Simulation summary

ScMoN3 (Ama2, No. 40) by r²SCAN+rVV10 -> atomic volume 13.0 A^3/atom
CaSbO2Cl (P21/m, No. 11), +2% biaxial strain in the (001) plane, other dimensions held by r2SCAN (remark: without LO-TO splitting) -> maximum zone-center phonon frequency (no LO-TO splitting) 644 cm-1
CsCaI3 (Cmcm) by r2SCAN -> effective mass of electrons 0.66 m0
In3RhGa2 (Immm, No. 71) by HSE06 -> atomic volume 20.2 A^3/atom
CdHg3ZnS5 (R3m), at 0.5 GPa by r²SCAN50 -> calculated smallest direct gap 3.358 eV
ZrPd2Au (I4/mmm), at 10 GPa by HSE06 -> N(E) within ~0.2 eV of EF 0.264 states/eV per atom, avg. Fermi velocity vF 7.207 10⁵ m/s
SnCSi (P3m1) by MS2 -> N(E) within ~0.2 eV of EF 0.306 states/eV per atom
YWN3 (R3c, No. 161), at 2.5 GPa by rSCAN -> calculated E_gap 1.66 eV
orthorhombic SiS2 (Ibam), +1.5% uniaxial strain along [100] by PBEsol+D3(BJ) (remark: doubtful: it relaxed to a cell whose proportions differ from the given one's by over 8%) -> atomic volume 22.0 A^3/atom; vs expt.: unstrained SiS2 (Ibam): volume 24.65 Å³/atom (diffraction)
L12 ZrAl3 (Pm-3m, No. 221), on the lattice of ZrPt3 by EAM (force field) -> lowest zone-center optical phonon frequency (negative if imaginary) 119.6 cm-1
NbRu2Al (Fm-3m) by HISS -> atomic volume 14.2 A^3/atom; vs expt.: volume 14.43 Å³/atom (diffraction)
Ti4AgAl5 (P4/mmm, No. 123), on the lattice of Ni4AgAl5 by HSE06 -> N(E) within ~0.2 eV of EF 0.440 states/eV per atom
Zr6RhNi (Pm-3, No. 200), on the lattice of Nb6RhNi by LDA -> N(E) within ~0.2 eV of EF 0.980 states/eV per atom
Cs2MgICl3 (Immm, No. 71) by HSE06 -> directional harmonic mean hole mass ⟨1/mh*⟩⁻¹ 1.324 m0
Sr2OTe (P4/nmm) by LDA -> calculated smallest direct gap 1.760 eV
Ga3AlSeTe5 (Cm, No. 8) by PBEsol -> atomic volume 29.9 A^3/atom